First-principles data

## Ta2O5 (tantalum(V) oxide) (Cmmm, #65), shear strain of +3.6% between the [001] and [100] directions
vdW-DF3-opt1 results
calculated Eg (direct): 2.745 eV
experimental value: unstrained Ta2O5 (Amm2): band gap = 4.0 eV (powder, diffuse reflectance)

## As2BGa2P (Imm2, #44)
evGW0@r2SCAN results
calculated Eg (direct): 1.397 eV

## Hg2STe (P1, #1), uniaxially strained by +3.6% along [100]
evGW0@r2SCAN results
calculated Eg (direct): 1.584 eV

## AlO8Sc3Zn2 (R-3m, #166)
WC results
calculated Eg (direct): 3.151 eV

## Ba2MgS2Br2 (I4/mmm), +3.6% biaxial strain in the (001) plane, other dimensions held
r2SCAN+D4 results
calculated Eg (direct): 3.388 eV

## Ba3O4Sn (Amm2, #38)
hybrid DFT (HSE06) results
calculated Eg (direct): 3.233 eV
50th-percentile optical transition energy: 8.414 eV

## CaSc2O4 (calcium scandium oxide) (Pnma, #62), at p = 5 GPa
ωB97X results
calculated Eg (direct): 10.48 eV

## Cl5La2Na2Sb (I4/mmm, #139), at p = 1 GPa
evGW@r2SCAN results
calculated Eg (direct): 0.190 eV